{"formula": "NiZrTi", "sg": "I4mm, no. 107", "xc": "vdW-DF3-opt2", "mean atomic volume [A^3/atom]": 16}
{"formula": "barium hexafluorotitanate (BaTiF6)", "sg": "Fm-3m, no. 225", "xc": "DFT-LDA", "formation energy [eV atom⁻¹]": -3.8}
{"formula": "RuIn2", "sg": "Fddd", "case": "at 3 GPa", "xc": "HSE06 hybrid DFT", "calculated bandgap energy [eV]": 0.0}
{"formula": "MnNi3", "sg": "R-3m", "xc": "PET-OMat-S (machine-learned potential)", "mean atomic volume [A^3/atom]": 11, "experiment": "MnNi3 (Pm-3m): volume 11.60 Å³/atom (diffraction)"}
{"formula": "ordered Cd0.75Hg0.25S0.5Se0.5", "sg": "R3m, no. 160", "case": "sheared by +1.12% between the [0001] and [11-20] axes", "xc": "r2SCAN meta-GGA", "softest optical mode frequency at q = 0 (negative if unstable) [cm^-1]": 20.34}
{"formula": "Ir2Nb3Ti3", "sg": "R32, no. 155", "xc": "r²SCAN+rVV10", "remark": "doubtful: it includes the strain energy of another functional's geometry", "formation energy [eV atom⁻¹]": -0.6}
{"formula": "ScLaPS", "sg": "R3m, no. 160", "xc": "HSE06 hybrid DFT", "calculated bandgap energy [eV]": 0.0}
{"formula": "CoTi2", "sg": "I4/mcm, no. 140", "xc": "WC", "density of states within about 0.4 eV of the Fermi energy [states/eV per atom]": 1.328}